First-principles data

crystal	space group	system	functional	remark	result	expt.
V6BC3	Amm2, orthorhombic	-	PET-OMAD-S (machine-learned potential)	without LO-TO splitting	top optical phonon 725 cm⁻¹	-
Ni2Fe2N	P4/mmm	-	DFT-LDA	doubtful: it includes the strain energy of another functional's geometry	energy of formation -0.16 eV per atom	-
B2 TiRu	Pm-3m	-	r2SCAN meta-GGA	-	energy of formation -0.85 eV per atom	formation enthalpy -154 kJ/mol (calorimetry)
Ca2RuSnO6	I4/m	-	DFT (PBE)	not the ground state	net moment 0.20 μB per atom	-
chromium tungsten molybdenum nitride (Cr2WMoN4)	Pmm2, orthorhombic	+1.5% biaxial strain in the (001) plane	r2SCAN meta-GGA	-	net moment 0.47 μB per atom	-
gamma-silicon nitride	-	+1.6% biaxial strain in the (110) plane	BLYP	-	hole mass (harmonic mean over directions) 0.744 m_e	-
ruthenium silicide (Ru5Si3)	Pbam, orthorhombic	+1.6% biaxial strain in the (001) plane, other dimensions held	DFT (PBEsol)	-	computed band gap 0.00 eV	-
Fe2CoPt5Ni2	P4mm	-0.5% biaxial strain in the (100) plane	PET-OMat-S (machine-learned potential)	-	volume 13.5 Å³ per atom	-
Fe7Pt intermetallic	Im-3m, cubic	-	DFT (PBE)	-	density of states within about 0.2 eV of the Fermi level 0.830 states/eV per atom; spin polarisation near the Fermi level 3.96 %; largest spin moment on one atom 2.537 μB	-
Na2NiSi2O6	Fdd2, orthorhombic	-	r2SCAN meta-GGA	-	largest spin moment on one atom 1.690 μB	-
scandium gallium carbide (Sc3GaC)	Pm-3m, cubic	-	PET-OMat-S (machine-learned potential)	-	volume 18.0 Å³ per atom	-
MgCdHF3	Cmcm, orthorhombic	at 6 GPa	PBE0@PBE	-	computed band gap 7.00 eV	-
ScV2N2Br	P-6m2, hexagonal	-	PW91	-	lowest optical phonon at the zone centre (negative if imaginary) 51.42 cm⁻¹	-
scandium lutetium aluminum oxide (ScLuAl2O6)	P-3m1, trigonal	+1.5% shear strain between [0001] and [1-100]	DFT (PBE)	-	energy relative to the unstrained cell 1.037 meV/atom; shear stress 2.029 GPa	-
cotunnite-type magnesium hydride	-	-	WC	-	energy relative to the rutile structure 35.25 meV/atom	-
TiTaCN	Cm	-	PET-MAD-S 1.6 (machine-learned potential)	-	bulk modulus 254 GPa	-